Simulation summary

[r2SCAN meta-GGA] SrCu2O3 [Cmmm], potassium atom occupying a strontium lattice site, substitution level 1/9: density of states within about 0.4 eV of the Fermi energy = 0.290 states/eV per atom
[HSE06 hybrid DFT] InAu2Sb [R-3m], (11-20) facet, film thickness 8.3 Å: density of states within about 0.2 eV of the Fermi energy = 0.363 states/eV per atom
[HSE06 hybrid DFT] eldfellite (NaFeS2O8), neutral interstitial hydrogen atom, 36-atom cell, μi = μi(pure element) (remark: not the ground state; doubtful: it includes the strain energy of another functional's geometry): formation energy = -0.1 eV
[DFT (PBEsol)] Al2BAs3 [Imm2]: calculated min. direct gap = 0.910 eV
[HSE06 hybrid DFT] Ti6VMoC4 [R3m], neutral interstitial oxygen atom, 24-atom simulation cell: density of states within about 0.4 eV of the Fermi energy = 0.489 states/eV per atom
[DFT (PBEsol)] CsTiTe2 [C2/c]: average volume per atom = 40 Å3/atom
[r2SCAN meta-GGA] La2RuAlO6 [R-3], (11-20) facet, film thickness 5.5 Å: electron affinity (EA) = 3.4 eV
[r2SCAN-L] AgCuSnTe3 [P2_1/m], neutral interstitial hydrogen atom, 24-atom cell, μi = μi(pure element) (remark: doubtful: it includes the strain energy of another functional's geometry): formation energy = 0.4 eV
[optB88-vdW] PdWP2 [P6_3/mmc], bismuth atom occupying a phosphorus lattice site, substitution level 1/16 (remark: doubtful: it includes the strain energy of another functional's geometry): ΔE_sub = 2.3 eV
[DFT (PBEsol)] Fe [Fm-3m] (remark: doubtful): length of lattice vector a = 3.403 Å, density ρ = 9.415 g/cc, average nearest-neighbor distance = 2.406 Å, closest atom–atom distance = 2.406 Å [lab value: Fe (Fm-3m): a = 3.577 Å (nanostructure); Fe (cubic): density 7.86 g/cm³ (293 K)]
[HSE06 hybrid DFT] NbRh2Pt [P4/mmm], neutral Rh-on-Nb antisite, 32-atom cell: density of states within about 0.4 eV of the Fermi energy = 0.579 states/eV per atom
[HSE06 hybrid DFT] Ti7Al6 [R-3m], neutral titanium vacancy defect (15-fold site), 52-atom cell, Al-rich growth conditions (remark: doubtful: it includes the strain energy of another functional's geometry): formation energy = 3.4 eV
[r2SCAN meta-GGA] KBiSe2 [R3m], (11-20) surface, 8.4 Å film: ionization energy = 4.7 eV
[DD-r2SCANH] Pb2Ti4O9F2 [C2/m], neutral interstitial lead, 34-atom simulation cell: calculated width of the largest electronic gap close to EF = 2.764 eV, calculated HOMO-LUMO energy gap ΔEHL = 0.588 eV [lab value: undoped Pb2Ti4O9F2 (C2/m): band gap 3.0 eV (powder, UV-visible diffuse reflectance)]
[PBEsol+DMFT] MnCoGa [I4mm]: maximum PM-phase persistent d-shell moment = 3.010 Bohr magnetons, largest instantaneous d-shell moment m_inst = 3.289 Bohr magnetons
[SCAN0] 2H-WS2 [P6_3/mmc]: calculated width of the largest electronic gap close to EF = 2.350 eV, calculated HOMO-LUMO energy gap ΔEHL = 2.350 eV [lab value: band gap 1.35 eV (indirect, bulk)]